r²SCAN+U gives MnSiO3 (P21/c) an average volume per atom of 11.5 A^3/atom. In the lab, it shows a volume of 11.39 Å³/atom (diffraction).
DFT (r2SCAN) gives PbMg2O4 (Pbam) an average volume per atom of 12.0 A^3/atom.
DFT (r2SCAN) predicts that CoGa (P-31m) has an average volume per atom of 12.1 A^3/atom. When CoGa (Pm-3m) is measured, the volume is 11.98 Å³/atom (diffraction).
DFT (r2SCAN) predicts that MgGe (Pnma) has an average volume per atom of 19.9 A^3/atom.
DFT (r2SCAN) predicts that Mg5In6 (C2/m) has an average volume per atom of 23.9 A^3/atom.
DFT (r2SCAN) predicts that KSnSb (P63mc) has an average volume per atom of 36.8 A^3/atom. Experimentally, it has a volume of 35.89 Å³/atom (diffraction).
r²SCAN+rVV10 predicts that cobalt arsenic sulfide (Pmn21) has an average volume per atom of 14.6 A^3/atom. In experiments on CoAsS (Pca21), the volume is 14.51 Å³/atom (diffraction).
DFT (r2SCAN) predicts that Y3S3Cl (Pm-3m) has an average volume per atom of 23.3 A^3/atom.